Computed values

DFT-PBEsol run on rock-salt CsCl (space group Fm-3m), +2% uniaxial strain along [110], other dimensions held finished: total (electronic + ionic) dielectric constant = 6.4; vs measured: unstrained CsCl (Pm-3m): static permittivity = 7.2 (infrared reflectivity oscillator fit)
r2SCAN+D3(BJ)-ATM run on ScAlN2 (space group R-3m) finished: total (electronic + ionic) dielectric constant = 29.0
DFT-PBEsol run on wurtzite GaN, at the lattice parameters of AlN finished: total (electronic + ionic) dielectric constant = 9.2; vs measured: unstrained GaN (hexagonal, P63mc): static permittivity = 9 (298 K)
DFT-PBEsol run on α-LiGaO2, -1.2% [11-20] uniaxial strain finished: total (electronic + ionic) dielectric constant = 15.8; vs measured: unstrained LiGaO2 (Pna21): static permittivity = 8.5 (for longitudinal-wave transducer element)
DFT-PBEsol run on cubic SrF2, ε_biax = -2.25% in the (001) plane, all other strains zero finished: total (electronic + ionic) dielectric constant = 6.4; vs measured: unstrained SrF2 (Fm-3m): static permittivity = 6.5 (300 K, at 500 Hz-100 GHz)
DFT-PBEsol run on forsterite (Mg2SiO4) (space group Pnma), external pressure of 1.5 GPa finished: total (electronic + ionic) dielectric constant = 6.9; vs measured: Mg2SiO4 (forsterite, orthorhombic, Pnma) at ambient pressure: static permittivity = 6.2
DFT-PBEsol run on nitratine (NaNO3) finished: total (electronic + ionic) dielectric constant = 5.5; vs measured: static permittivity = 5.2 (293 K)
DFT-PBEsol run on Ba2SnTiO6 (space group Fm-3m) finished: total (electronic + ionic) dielectric constant = 30.3
DFT-PBEsol run on HfGeO4 (space group Cmmm), -0.8% biaxial strain in the (010) plane finished: total (electronic + ionic) dielectric constant = 20.1
DFT-PBE run on AsAlO3 (space group R3m) finished: total (electronic + ionic) dielectric constant = 9.5
DFT-PBEsol run on tetragonal PbTiO3, (001) plane strained biaxially by -1.2% finished: total (electronic + ionic) dielectric constant = 47.8; vs measured: unstrained PbTiO3 (perovskite, P4mm): static permittivity = 200 (approximate value)
DFT-PBEsol run on KLaNBr (space group R3m), ε_biax = +1.6% in the (11-20) plane, all other strains zero finished: total (electronic + ionic) dielectric constant = 14.0
DFT-PBEsol run on BaH2 (space group P63/mmc) finished: total (electronic + ionic) dielectric constant = 21.3
DFT-PBEsol run on MgCl2 (space group Pnnm) finished: total (electronic + ionic) dielectric constant = 7.9
DFT-PBEsol run on BaSb2O6 (space group P-31m) finished: total (electronic + ionic) dielectric constant = 10.0
PBE+D3(BJ) run on orthorhombic SiSe2 finished: total (electronic + ionic) dielectric constant = 7.0
r2SCAN+D4 run on layered hexagonal AlN (space group P63/mmc) finished: total (electronic + ionic) dielectric constant = 18.6; vs measured: AlN (P63mc): static permittivity = 9.1 (zero frequency)
DFT-PBEsol run on rutile GeO2 (space group P42/mnm), external pressure of 7.5 GPa finished: total (electronic + ionic) dielectric constant = 12.9; vs measured: GeO2 (P42/mnm) at ambient pressure: static permittivity = 14.5 (single crystal, in the basal plane, infrared reflectance)
DFT-PBEsol run on Cs2SiF6 (space group Fm-3m), at the lattice parameters of Tl2SiF6 finished: total (electronic + ionic) dielectric constant = 4.4
DFT-PBEsol run on ordered In0.5Al0.5P (space group P3m1) finished: total (electronic + ionic) dielectric constant = 11.8
DFT-PBEsol run on α-AlF3 (space group R-3c), ε_biax = +3% in the (0001) plane, all other strains zero finished: total (electronic + ionic) dielectric constant = 4.9; vs measured: unstrained AlF3 (R-3c): static permittivity = 6
DFT-PBEsol run on LuYAl2O6 (space group Imm2) finished: total (electronic + ionic) dielectric constant = 29.8
DFT-PBE run on PbSi5N8 (space group R-3m) (remark: doubtful) finished: total (electronic + ionic) dielectric constant = 16.9
DFT-PBE run on B3 AgBr, (001) plane strained biaxially by +0.5% (remark: doubtful) finished: total (electronic + ionic) dielectric constant = 7.6; vs measured: unstrained AgBr (rock-salt, Fm-3m): static permittivity = 13.1 (at 1 MHz)
DFT-PBEsol run on β-PbF2, (111) plane strained biaxially by +1.5% (remark: doubtful) finished: total (electronic + ionic) dielectric constant = 33.7; vs measured: unstrained PbF2 (fluorite, Fm-3m): static permittivity = 29 (single crystal, 298 K)
DFT-PBEsol run on CaMg2Sb2 (space group P-3m1), ε_biax = +2.4% in the (10-10) plane, all other strains zero finished: total (electronic + ionic) dielectric constant = 18.4
DFT-PBE run on marcasite FeS2, (001) plane strained biaxially by -1.5% finished: total (electronic + ionic) dielectric constant = 25.0; vs measured: unstrained FeS2 (Pa-3): static permittivity = 24.11
DFT-r2SCAN run on NaSnP (space group P63mc), (10-10) plane strained biaxially by +3% finished: total (electronic + ionic) dielectric constant = 14.5
DFT-PBEsol run on In2GaAlO6 (space group P-6m2) finished: total (electronic + ionic) dielectric constant = 11.4
DFT-PBEsol run on Li3BiS3 (space group R3c) finished: total (electronic + ionic) dielectric constant = 12.6
DFT-PBEsol run on willemite-II Si3N4 (space group I-43d), at 8 GPa finished: total (electronic + ionic) dielectric constant = 9.5; vs measured: Si3N4 (amorphous) at ambient pressure: static permittivity = 7.2 (298 K)
DFT-PBEsol run on Sc4AlGaN6 (space group C2/m) finished: total (electronic + ionic) dielectric constant = 71.4